First-principles data

Cu2Ag4Sc2B (space group I4/mmm) was studied in r²SCAN, where its crystal density equals 7.593 g/cm^3, its average nearest-neighbor distance equals 2.317 angstrom, its lattice constant a equals 6.046 angstrom, its unit-cell parameter c equals 7.887 angstrom and its average distance from the Ag site to its first coordination shell equals 2.243 angstrom.

Within r²SCAN, CdSb2 (space group Pna2_1) is found to have a harmonic mean of the directional hole effective masses of 0.382 m_e.

Within GGA-PBEsol, Cs2PdCl4 (space group P4/mmm) (remark: doubtful) is found to have a κl,avg (300 K) of 0.525 W m⁻¹ K⁻¹, a lattice contribution to the thermal conductivity normal to the c axis at 300 K of 0.476 W m⁻¹ K⁻¹ and an average lattice thermal conductivity of the isotopically pure crystal at 300 K of 0.522 W m⁻¹ K⁻¹.

Within HSE, SbNO (space group Cc) is found to have a theoretical bandgap energy of 2.63 eV.

Within GGA-PBEsol, HfTi2C (space group P6_3/mmc) is found to have an electronic DOS in a window of about ±0.2 eV centered on the Fermi energy of 0.637 states/eV per atom, a Voigt–Reuss–Hill shear modulus of 69.08 GPa, a Hill Young's modulus EH of 177.8 GPa, an elastic tensor component C11 of 275.7 GPa, an elastic tensor component C12 of 111.1 GPa and an elastic tensor component C13 of 67.28 GPa.

Within PBE0, cubic ZrMnF6 (ε_biax = +1% in the (001) plane, all other strains zero) (remark: without LO-TO splitting) is found to have an ω_max(Γ) of 629 cm⁻¹.

Within MACE-MPA-0 (machine-learned potential), Sr3SeTe2 (space group P-3m1) is found to have a mean atomic volume of 35.6 Å^3/atom.

Within PET-MAD-S 1.6 (machine-learned potential), Au2K2RbCsSb2 (space group Pm) is found to have a mean atomic volume of 37.2 Å^3/atom.

LiICl2 (space group P6_3/mmc) was studied in GAM (remark: doubtful), where its static dielectric constant equals 47.7.

Within HISS, Fe2TaZr (space group P4/mmm) (at the lattice parameters of ZrTaRu2) (remark: doubtful; without LO-TO splitting) is found to have an ω_max(Γ) of 225 cm⁻¹.

Sc2CH2 (space group P-3m1) (+1% biaxial strain in the (0001) plane) was studied in WC, where its mean atomic volume equals 10.6 Å^3/atom.

Lu2C3N6 (space group C2/m) was studied in r²SCAN (remark: doubtful), where its harmonic mean of the directional hole effective masses equals 1.415 m_e.

GaPSe4 (space group P-42c) (pressure: 0.5 GPa) was studied in PET-OMat-S+D3(BJ) (machine-learned potential), where its mean atomic volume equals 26.3 Å^3/atom.

half-Heusler CoTiSb (ε = -3% along [110], all other strain components zero) was studied in r²SCAN, where its average nearest-neighbor distance equals 2.485 angstrom, its shortest Co nearest-neighbour distance equals 2.477 angstrom and its d_max from Co to its first coordination shell equals 2.541 angstrom.

Within HSE06+D3(BJ), BaPbI (space group R-3m) (+3% uniaxial strain along [11-20], other dimensions held) is found to have a theoretical bandgap energy of 0.00 eV.

ZnSiAsP (space group I2_12_12_1) was studied in DD-r2SCANH, where its theoretical bandgap energy equals 1.87 eV.

Within r2SCAN+SOC, In4AsPSb2 (space group Cm) (under +3.6% shear between [010] and [100]) is found to have a ΔE vs. the undeformed cell of 2.512 meV per atom and a shear stress σs of 0.724 GPa.

Al2CO (space group R-3m) (+0.75% biaxial strain in the (10-10) plane) was studied in GGA-PBEsol, where its mean atomic volume equals 10.1 Å^3/atom.

2H-ScCuO2 (space group P63/mmc) (-3% uniaxial strain along [1-100]) was studied in LDA, where its theoretical lowest direct bandgap equals 2.257 eV. When unstrained ScCuO2 (3-layer polytype, R-3m) is measured, the optical gap is 3.88 eV (powder, UV-vis absorption spectra).

Within HSE, Ga4PN2Sb (space group P-4m2) (remark: without LO-TO splitting) is found to have an ω_max(Γ) of 527 cm⁻¹.

Within LDA (VWN), GaPtBa (space group P6_3/mmc) (at the lattice parameters of SrPtGa) is found to have an electronic DOS in a window of about ±0.2 eV centered on the Fermi energy of 0.630 states/eV per atom.

ordered SrMg0.5Zn0.5 (space group P4/mmm) (under +2.25% shear between [100] and [001]) was studied in PBEsol+SOC (remark: without LO-TO splitting), where its ω_max(Γ) equals 169 cm⁻¹.

Within r²SCAN, Cu3Ti2Hf (space group P-3m1) (at the lattice parameters of HfTi2Zn3) is found to have an electronic DOS in a window of about ±0.2 eV centered on the Fermi energy of 0.635 states/eV per atom, a spin polarization P close to the Fermi level of 6.74 % and a maximum local spin moment of 0.957 Bohr magnetons.

In2ScYN4 (space group P4/mmm) (+1.2% equibiaxial strain in (001)) was studied in GGA-PBEsol, where its ΔE vs. the undeformed cell equals 3.736 meV per atom and its mean biaxial stress (tension positive) equals 3.690 GPa.

Within r²SCAN, SrBaKRbCl6 (space group R3) is found to have a static dielectric constant of 5.5.

SnPb3S4 (space group C2/m) (-0.75% equibiaxial strain in (001)) was studied in GGA-PBEsol, where its mean atomic volume equals 24.9 Å^3/atom.

Al2FeY (space group Cmcm) was studied in r²SCAN, where its mean atomic volume equals 18.4 Å^3/atom.

ordered Sc0.5Ga0.5N (space group P4mm) was studied in r²SCAN, where its mean atomic volume equals 10.5 Å^3/atom.

Zn3CdSeTe3 (space group Amm2) was studied in PBEsol+D3(BJ), where its harmonic mean of the directional hole effective masses equals 0.189 m_e, its Voigt–Reuss–Hill shear modulus equals 21.46 GPa, its Hill Young's modulus EH equals 57.08 GPa, its Poisson's ratio (Voigt–Reuss–Hill average) equals 0.330 and its longitudinal wave velocity of the polycrystalline aggregate equals 3.774 km s⁻¹.

TlLi2AsI6 (space group R-3) (uniaxial strain ∥ [0001]: -1%) was studied in GGA-PBEsol, where its lowest Γ-point phonon frequency excluding acoustic modes (imaginary reported as negative) equals 34.11 cm⁻¹, its mean high-frequency relative permittivity equals 6.222 and its isotropically averaged refractive index n(λ → ∞) equals 2.494.

Within PET-OMat-S (machine-learned potential), VFe (space group Pm-3m) (ε_biax = -3% in the (001) plane, all other strains zero) (remark: without LO-TO splitting) is found to have an ω_max(Γ) of 245 cm⁻¹.

Si6GeCSn4 (space group C2) was studied in HSE, where its Γ-point frequency of the computational cell's topmost phonon branch equals 593.1 cm⁻¹ and its excess enthalpy over a mechanical mixture of Imm2 Si3GeSn2 and Imm2 Si3CSn2 equals -30.65 meV per atom.